{"compound": "CuGaO2", "space_group": "#33", "measured": "volume = 11.90 Å³/atom (293 K, diffraction)", "method": "GGA-PBEsol", "volume [Å³/atom]": 11.7}